## Al2Pt4YZr (P-6m2)
PBEsol results
bulk elastic modulus: 163 GPa

## AgGaHg2Te4 (I-42m), -2.4% biaxial strain in the (001) plane
PBEsol results
strain energy: 5.226 meV atom⁻¹
average of the two in-plane principal stresses (tension taken as positive): -1.120 GPa

## Ba2HN2 (C2/c), -2% biaxial strain in the (001) plane
HSE06 results
volume: 20 A^3/atom

## ordered Cd0.25Zn0.75Se (Pm), on the lattice of MgZn3Se4
r²SCAN results
static dielectric constant: 9

## Ca2OS5 (C2)
PBEsol results
direction-averaged hole mass mh (harmonic mean): 0.616 m0
Γ-point frequency of the computational cell's topmost phonon branch: 645.3 cm-1

## HfInPd2 (P4/mmm), on the lattice of Pd2InAl
HISS results
lowest ω_opt(Γ) (< 0 if imaginary): 123.2 cm-1

## AsF6NaRb2 (Fm-3m)
PBEsol results
volume: 16 A^3/atom

## delafossite CuLaO2 (R-3m), +2% uniaxial strain along [11-20]
MACE-MPA-0 (machine-learned potential) results
strain energy: 2.594 meV atom⁻¹
σ_uniaxial (tensile > 0): 2.254 GPa

## ordered YScSe1.5S0.5 (Pm), -3% biaxial strain in the (001) plane, other dimensions held
HISS results
calculated Eg: 0.0 eV

## YRh2NiB (P4/mmm), +2% uniaxial strain along [100]
r²SCAN results
D(E) averaged from about 0.2 eV below to about 0.2 eV above EF: 0.062 states/eV per atom
strain energy: 4.725 meV atom⁻¹
σ_uniaxial (tensile > 0): 5.366 GPa

## Pd4Se (P-42_1c), -1% biaxial strain in the (001) plane
r²SCAN results
calculated Eg: 0.0 eV
experimental value: unstrained Pd4Se (P-421c): band gap = 0 eV (a metal, no gap)

## Mg4RbSr (F-43m)
PBEsol results
bulk elastic modulus: 21 GPa

## Ba2Nb2O7 (C2/m), at 16 GPa
SevenNet-l3i5 (machine-learned potential) results
lowest ω_opt(Γ) (< 0 if imaginary): 55.66 cm-1

## PtS3Si (C2/m)
HSE06 results
remark: doubtful: it includes the strain energy of another functional's geometry
ΔHf: -0.7 eV atom⁻¹

## Ag2CdSe4Sn (I-42m), +4.5% biaxial strain in the (110) plane
optB88-vdW results
volume: 31 A^3/atom

## SeSnTe (P-3m1)
rVV10 results
density: 6.150 g/cm³
average nearest-neighbor distance ⟨dNN⟩: 2.958 Å
a-axis length: 4.251 Å
cell length c: 11.23 Å
average Sn-site bond length (6 nearest neighbors): 2.989 Å

## rock-salt OSr (Fm-3m)
PET-OMAD-S (machine-learned potential) results
G_Hill: 55.85 GPa
isotropic Young's modulus in the Voigt–Reuss–Hill (VRH) scheme: 138.4 GPa
elastic constant C11: 173.5 GPa
elastic constant C12: 45.69 GPa
elastic constant C44: 51.05 GPa
ν (Hill average): 0.239
experimental value: shear modulus = 58.7 GPa, Young's modulus = 143 GPa (cubic, polycrystal, 293 K, isotropic average from single-crystal data), C11 = 170 GPa (rocksalt), C12 = 45 GPa (ultrasonic pulse-echo), C44 = 58 GPa, Poisson's ratio = 0.21 (cubic, 293 K, polycrystal average from single-crystal data)

## SiTaZr (P4/nmm)
PET-OMat-S (machine-learned potential) results
volume: 18 A^3/atom

## AgBaPd2Pt2 (Imm2)
vdW-DF-cx+U results
calculated Eg: 0.0 eV

## Cu3Mg2Zn (R-3m)
r²SCAN results
volume: 14 A^3/atom

## CoCu (Pm-3m)
r2SCAN+SOC results
D(E) averaged from about 0.2 eV below to about 0.2 eV above EF: 0.898 states/eV per atom
largest single-site spin moment (m_max): 1.808 Bohr magnetons
magnitude of the largest atomic orbital magnetic moment: 0.104 Bohr magnetons

## Hg2SeTe2Zn (Cm)
PET-OMat-S (machine-learned potential) results
bulk elastic modulus: 38 GPa

## Ag2P4Sn2Sr3 (P-3m1)
PBEsol results
lowest ω_opt(Γ) (< 0 if imaginary): 40.49 cm-1

## ordered InP0.25As0.25Sb0.5 (Pmm2)
HSE03 results
calculated Eg (direct): 0.180 eV